{"formula": "Ta3SbN4O4", "sg": "Cm", "xc": "LDA+U", "volume [Å³ per atom]": 13}
{"formula": "ZrY2O5", "sg": "C2/c", "case": "(001) biaxial strain, ε = +1.5%", "xc": "PBEsol", "energy relative to the unstrained cell [meV/atom]": 4.950, "mean in-plane stress, positive in tension [GPa]": 3.840}
{"formula": "barium hydride iodide", "sg": "P4/nmm", "xc": "LDA", "lowest optical phonon at the zone centre (negative if imaginary) [cm⁻¹]": 64.60, "mean electronic relative permittivity": 5.019, "long-wavelength refractive index (mean over directions)": 2.240, "birefringence (extraordinary less ordinary index)": 0.011}
{"formula": "TiMo3", "sg": "Cmmm", "xc": "SevenNet-l3i5 (machine-learned potential)", "remark": "without LO-TO splitting", "top optical phonon [cm⁻¹]": 230}
{"formula": "FeBS3", "sg": "R-3c", "xc": "PBE", "volume [Å³ per atom]": 14}
{"formula": "hexagonal niobium diboride", "xc": "PBEsol", "volume [Å³ per atom]": 9}
{"formula": "Al5In2AsSb4P2", "sg": "Cm", "case": "[100] axis strained uniaxially by -0.5%", "xc": "PBEsol", "hole mass (harmonic mean over directions) [m_e]": 0.273, "energy relative to the unstrained cell [meV/atom]": 0.119, "uniaxial stress, positive in tension [GPa]": -0.285}
{"formula": "Fe2S3O12", "sg": "R-3", "xc": "MACE-MPA-0 (machine-learned potential)", "volume [Å³ per atom]": 14, "measured": "volume = 12.77 Å³/atom (diffraction)"}
{"formula": "MgAgAs-type SnAuSc", "xc": "PBEsol", "volume [Å³ per atom]": 22, "measured": "volume = 22.04 Å³/atom (diffraction)"}
{"formula": "SnGeSb4Te8", "sg": "P2/m", "case": "under uniaxial strain of +1.5% in the [100] direction, other dimensions fixed", "xc": "rev-vdW-DF2", "energy relative to the unstrained cell [meV/atom]": 1.644, "uniaxial stress, positive in tension [GPa]": 1.101}
{"formula": "Ga2AlP3", "sg": "I-4m2", "xc": "PBEsol", "energy of formation [eV per atom]": -0.5}
{"formula": "AlGa2ScN4", "sg": "P-42m", "case": "under 12 GPa pressure", "xc": "GW (G₀W₀@PBE)", "calculated band gap [eV]": 4.1}
{"formula": "2H delafossite AlAuO2", "xc": "optB88-vdW", "volume [Å³ per atom]": 11}
{"formula": "Mn9NdSi2", "sg": "I41/amd", "xc": "PBE", "lattice constant a [Å]": 9.889, "lattice constant c [Å]": 6.324}
{"formula": "alpha-quartz silica", "sg": "P3221", "case": "(11-20) biaxial strain, ε = -1.5%", "xc": "PBE+D3(BJ)", "energy relative to the unstrained cell [meV/atom]": 1.956, "mean in-plane stress, positive in tension [GPa]": -1.709}
{"formula": "InScYN3", "sg": "I4mm", "xc": "GW (G₀W₀@PBE)", "calculated band gap [eV]": 1.4}